Ti4TaCrB4 (space group P3m1) / DFT (PBEsol) / net spin moment: 0.13 μ_B/atom
monoclinic FeAuBi4 (space group #10) / BEEF-vdW / net spin moment: 0.30 μ_B/atom
NpI3, freestanding sheet / HISS / net spin moment: 1.00 μ_B/atom
tetragonal Fe7Al (space group #139), +3.6% isotropic strain within the (001) plane / DFT-LDA / net spin moment: 1.62 μ_B/atom
L21 NbCo2Al / TM / net spin moment: 0.50 μ_B/atom; vs experiment: saturation moment per atom = 0.3375 μB
monoclinic VPtSe4 (space group #12) / MS2 / net spin moment: 0.22 μ_B/atom
tetragonal FeRh7 (space group #139) / DFT-LDA / net spin moment: 0.34 μ_B/atom
tetragonal ordered ScHf0.5Ti0.5RuCo (space group #99) / r2SCAN meta-GGA / net spin moment: 0.10 μ_B/atom